Calculated properties

At the DFT (r2SCAN) level, WCsO3 (Pm-3m, no. 221) (remark: the magnetic order is undecided) shows a largest atom-resolved magnetic moment of 0.05 μ_B, a saturation magnetization of 0.02 T, an absolute spin polarisation at the Fermi level of 3 % and an energy gain of the FM state over the most stable alternative spin configuration of 1 meV per magnetic atom.
According to DFT (r2SCAN), CuPd2Co (P-6m2, no. 187) has a largest atom-resolved magnetic moment of 2.21 μ_B, a saturation magnetization of 0.54 T, an absolute spin polarisation at the Fermi level of 67 % and an energy gain of the FM state over the most stable alternative spin configuration of 13 meV per magnetic atom.
According to r²SCAN+U, Ni3Li2O5 (C2/m, no. 12) (remark: the magnetic order is undecided) has a largest atom-resolved magnetic moment of 1.48 μ_B, a saturation magnetization of 0.55 T, an absolute spin polarisation at the Fermi level of 100 % and an energy gain of the FM state over the most stable alternative spin configuration of 1 meV per magnetic atom.
At the DFT (r2SCAN) level, MnGeN2 (I-42d, no. 122) shows a largest atom-resolved magnetic moment of 3.80 μ_B, a saturation magnetization of 0.00 T and an energy gain of the FM state over the most stable alternative spin configuration of -299.1 meV per magnetic atom. In experiments on MnGeN2 (phase not stated), the ordered moment is 4.8 μB (for Mn, 4.2 K).
At the DFT (r2SCAN) level, CuAu-I-type IrMn shows a largest atom-resolved magnetic moment of 3.42 μ_B, a saturation magnetization of 0.00 T, an absolute spin polarisation at the Fermi level of 0.00 % and an energy gain of the FM state over the most stable alternative spin configuration of -185 meV per magnetic atom.
At the DFT (r2SCAN) level, Hf2Co7 (Fmmm) shows a largest atom-resolved magnetic moment of 1.76 μ_B, a saturation magnetization of 0.98 T, an absolute spin polarisation at the Fermi level of 57 % and an energy gain of the FM state over the most stable alternative spin configuration of 59 meV per magnetic atom.
According to r²SCAN+U, ReNiAgCaO6 (P2_1, no. 4) has a largest atom-resolved magnetic moment of 1.70 μ_B, a saturation magnetization of 0.00 T and an energy gain of the FM state over the most stable alternative spin configuration of -13 meV per magnetic atom.
According to hybrid DFT (HSE06), Bi2Mn2CaSrH2 (Pmma, no. 51) has a largest atom-resolved magnetic moment of 4.44 μ_B and a saturation magnetization of 0.00 T.
At the r²SCAN+U level, CuCa2O3 (Immm, no. 71) shows a largest atom-resolved magnetic moment of 0.55 μ_B, a saturation magnetization of 0.00 T and an energy gain of the FM state over the most stable alternative spin configuration of -177 meV per magnetic atom. In the lab, CuCa2O3 (Immm) shows an ordered moment of 0.09 μB (quasi one-dimensional corner-sharing Cu-O chain structure, single crystal, for Cu, zero-field muon spin relaxation).
According to DFT (r2SCAN), ZrMnCo4Zn2 (R-3m) has a largest atom-resolved magnetic moment of 3.33 μ_B, a saturation magnetization of 0.00 T, an absolute spin polarisation at the Fermi level of 0.00 % and an energy gain of the FM state over the most stable alternative spin configuration of -41 meV per magnetic atom.
According to DFT (r2SCAN), Fe4AsTe3 (P-43m, no. 215) has a largest atom-resolved magnetic moment of 3.23 μ_B and a saturation magnetization of 0.00 T.
According to DFT (r2SCAN), TiAlLa3S7 (P6_3, no. 173) (remark: the magnetic order is undecided) has a largest atom-resolved magnetic moment of 1.22 μ_B, a saturation magnetization of 0.08 T and an energy gain of the FM state over the most stable alternative spin configuration of 0.0 meV per magnetic atom.